Calculated properties

* InGaAl2P4 (space group P3m1): MACE-MPA-0 (machine-learned potential) (remark: without LO-TO splitting) highest Γ-point phonon frequency 436 cm⁻¹
* Co2 Hf1 Si2 (space group No. 139): GGA-PBE mean density of states in a window of roughly ±0.2 eV centred on EF 0.529 states/eV per atom, polarization-averaged intraband plasma energy 4.378 eV, free-carrier plasma energy in the ab plane 3.643 eV, unscreened plasma frequency along c 5.564 eV, direction-averaged ρλ 12.41 10⁻¹⁶ Ω m², resistivity–mean free path product in the basal plane 16.54 10⁻¹⁶ Ω m²
* Al6 Cu1 Ir1 (space group No. 187), under 5 GPa pressure: WC mean density of states in a window of roughly ±0.2 eV centred on EF 0.319 states/eV per atom
* Mg2TiSiO6 (space group R3), -2.4% uniaxial strain along [11-20]: GGA-PBEsol lattice constant c 13.17 angstrom, theoretical density 3.983 g cm⁻³, nearest-neighbor distance averaged over all atoms 1.842 angstrom, minimum first-shell coordination distance d_min of Si 1.738 angstrom, maximum first-shell Si–neighbour separation r_max 1.917 angstrom, mean lateral strain ε_lat 0.717 %
* BST50 (space group No. 25), ε = +2.25% along [100], all other strain components zero: CHGNet 0.3.0 (machine-learned potential) E(ε) − E(0) 4.864 meV per atom, uniaxial normal stress (compression negative) 5.166 GPa
* HgZnS2 (space group P3m1): GGA-PBEsol theoretical density 6.171 g cm⁻³, nearest-neighbor distance averaged over all atoms 2.378 angstrom, a 3.948 angstrom, lattice constant c 6.579 angstrom, average of the 4 shortest interatomic distances from the S site 2.440 angstrom
* Al1 Cu2 Ga1 O4 (space group No. 164): GGA-PBE minimum optical phonon frequency ω_min at the Γ point (imaginary modes negative) 60.98 cm⁻¹, average ε∞ 5.642, orientationally averaged refractive index in the long-wavelength limit 2.375
* O6 Si2 Ti1 (space group No. 5), +0.5% isotropic strain within the (100) plane: MACE-MPA-0 (machine-learned potential) cell volume per atom 15.3 Å³/atom
* TaNbS5 (space group Imma), at 2 GPa: GGA-PBE cell volume per atom 24.2 Å³/atom
* Al1 As2 Ga1 (space group No. 156), -1% isotropic strain within the (0001) plane: HSE06@PBE computed E_gap 1.55 eV
* Mo1 Si8 Ti1 Zr2 (space group No. 38), [100]–[001] shear strain: +1.2%: GGA-PBEsol mean density of states in a window of roughly ±0.4 eV centred on EF 0.452 states/eV per atom, E(ε) − E(0) 0.688 meV per atom, shear stress σs 1.224 GPa
* Ba2 Nb1 O6 Sc1 (space group No. 25), +1.2% isotropic strain within the (010) plane: GGA-PBEsol (remark: doubtful) minimum first-shell coordination distance d_min of O 1.868 angstrom
* Ag2NiVF7 (space group Imma): r²SCAN magnetization M 0.00 μB per atom
* Cd1 Hg1 Te2 (space group No. 26), uniaxial [100] strain of +2.4%: r²SCAN computed E_gap 0.25 eV
* K1 Li1 Se1 (space group No. 129): r²SCAN+D3(BJ) cell volume per atom 23.6 Å³/atom; vs measured: volume = 24.62 Å³/atom (diffraction)
* Cd2 Cs1 F6 Rb1 (space group No. 225), uniaxial [111] strain of -1%: PW91 electron effective mass 0.41 m0
* Cu1 Ge1 O4 V1 (space group No. 63): PBE+U formation enthalpy -1.87 eV atom⁻¹
* brookite (titania), -0.8% isotropic strain within the (010) plane: GGA-PBEsol directionally averaged hole effective mass (harmonic mean) 1.397 m0, E(ε) − E(0) 1.254 meV per atom, average in-plane stress (σxx + σyy)/2 (tensile > 0) -2.144 GPa; vs measured: unstrained TiO2 (anatase, I41/amd): hole mass = 0.8 m_e (298 K)
* Cr1 Na1 S1 Se1 (space group No. 160): revPBE electron effective mass 0.46 m0
* zinc-blende SiGe, -0.75% isotropic strain within the (001) plane: GFN1-xTB (tight binding) E(ε) − E(0) 0.971 meV per atom, average in-plane stress (σxx + σyy)/2 (tensile > 0) -0.897 GPa
* zinc-blende aluminium phosphide: GGA-PBEsol ε(0) 10.5; vs measured: static permittivity = 9.8 (compilation)
* As2 Ba1 Ga2 (space group No. 14), under 3 GPa pressure: HSE03 computed min. direct gap 1.726 eV
* YIn3 (space group Pm-3m), at 10 GPa: PET-OMAD-S (machine-learned potential) (remark: without LO-TO splitting) highest Γ-point phonon frequency 203 cm⁻¹
* molybdenum(IV) sulfide (space group No. 11): r²SCAN+D3(BJ) mean density of states in a window of roughly ±0.4 eV centred on EF 0.290 states/eV per atom